Formula	Space group	System	Theory	Remark	Result	expt.
NiCo2Fe2	I4mm, #107	-	MACE-MPA-0 (machine-learned potential)	-	softest optical mode frequency at q = 0 (negative if unstable) 156.4 cm⁻¹	-
InAl3N4	Pm	-	GW (G₀W₀@PBE)	-	computed smallest direct gap 3.209 eV	-
ZrHf2Ge2O10	R3m, #160	-	PET-OMat-S (machine-learned potential)	-	mean atomic volume 10.4 Å3/atom	-
WPF	P-6m2, #187	-	rev-vdW-DF2	-	mean atomic volume 15.0 Å3/atom	-
Mn2Ti4K2O13	C2/m, #12	-	PBE+U	-	maximum spin magnetic moment on a single atom 3.070 μB	-
MnFePtNi	Pmmm	-3% uniaxial strain along [100]	PBE	-	longest center-to-vertex distance in the Fe coordination polyhedron 2.716 Å; average lateral strain 1.497 %	-
HfTiO2S2	Cmmm	-	PBEsol	-	mean atomic volume 15.2 Å3/atom	-
NiPtRu2	P2/m, #10	-	MACE-MPA-0 (machine-learned potential)	-	mean atomic volume 13.7 Å3/atom	-
PdCoGeSi	Pm, #6	-	PBE	-	ΔHf -0.37 eV/atom	-
Cr2NiS4	Fd-3m, #227	-	PET-OMat-S (machine-learned potential)	-	ΔHf -0.64 eV/atom	-
PbGa2ZnO6	P-6m2, #187	-	PBEsol	doubtful	mean density of states in a window of roughly ±0.2 eV centred on EF 0.186 states/eV per atom	-
RuSi2	P6/mmm, #191	-	PBE	-	mean atomic volume 13.5 Å3/atom	-
NiCoF4	I4/mcm, #140	-	r²SCAN	-	total magnetic moment per atom 0.00 μ_B/atom	-
Ti3WO8	Cm, #8	-	r²SCAN	-	ΔHf -2.96 eV/atom	-
CoRhLu	Imma, #74	-	PBEsol	-	a 4.873 Å; b 5.259 Å; lattice constant c 7.153 Å; ρ 12.20 g/cm^3; average nearest-neighbor distance 2.622 Å; minimum first-shell distance around Rh 2.532 Å	-
Hf4ZrCN4	R3m	-2% biaxial strain in the (0001) plane	PBE	-	a 3.169 Å; lattice constant c 40.21 Å; ρ 12.44 g/cm^3; average nearest-neighbor distance 2.256 Å; minimum first-shell distance around N 2.233 Å; longest center-to-vertex distance in the N coordination polyhedron 2.299 Å	-
MgGaCH	P4/mmm, #123	-	PBEsol	-	K0 113 GPa	-
GaInSc2S6	Cm, #8	(001) in-plane biaxial strain of +1%	LDA	-	computed band gap 1.31 eV	-
NiTl2AsO4	P21, #4	-	PBE+U	-	total magnetic moment per atom 0.12 μ_B/atom	-
ZrW3Si4	Pmm2	-0.5% uniaxial strain along [010]	PBEsol	-	longest center-to-vertex distance in the W coordination polyhedron 2.655 Å; average lateral strain 0.278 %	-
nickel phosphorus trisulfide	C2/m, #12	(001) in-plane biaxial strain of -0.5%	LDA	-	total magnetic moment per atom 0.00 μ_B/atom	-
ZnCdS2	P3m1, #156	(10-10) in-plane biaxial strain of +1%	PBEsol	-	effective mass of electrons 0.14 m0	-
ScVSi2	Pmma	-	PW91	-	mean density of states in a window of roughly ±0.2 eV centred on EF 0.879 states/eV per atom	-
Ga3In2P2As3	Imm2, #44	-	r²SCAN	-	harmonic mean of the directional hole effective masses 0.134 m0	-
A15 GaMo3	-	-	revPBE	-	computed band gap 0.00 eV	band gap = 0 eV (a metal, no gap)
InCuNi	P3m1, #156	pressure: 5 GPa	PBEsol	-	volumetric strain -3.352 %	-
rutile TiO2	P42/mnm	-0.5% biaxial strain in the (001) plane	LDA	-	E_strain 0.613 meV per atom; average in-plane stress (σxx + σyy)/2 (tensile > 0) -1.971 GPa	-
Hf3Ni2Si3	Cmcm	+0.5% biaxial strain in the (001) plane	PET-OMat-S (machine-learned potential)	-	E_strain 0.743 meV per atom; average in-plane stress (σxx + σyy)/2 (tensile > 0) 1.545 GPa	-
In2PSb	C222, #21	-	r²SCAN	-	mean density of states in a window of roughly ±0.2 eV centred on EF 0.402 states/eV per atom; average Fermi velocity 9.187 10⁵ m/s	-
Tl2V3O8	P4bm, #100	-	r²SCAN	-	total magnetic moment per atom 0.08 μ_B/atom	-
Sc2AlGaN4	Cm	-	PBEsol	-	ρ 4.992 g/cm^3; average nearest-neighbor distance 2.105 Å; a 10.12 Å; b 3.053 Å; lattice constant c 5.294 Å; β (conventional cell) 99.19 °	-
Al2In4As3Sb3	C2, #5	-	MACE-MPA-0 (machine-learned potential)	-	K0 48 GPa	-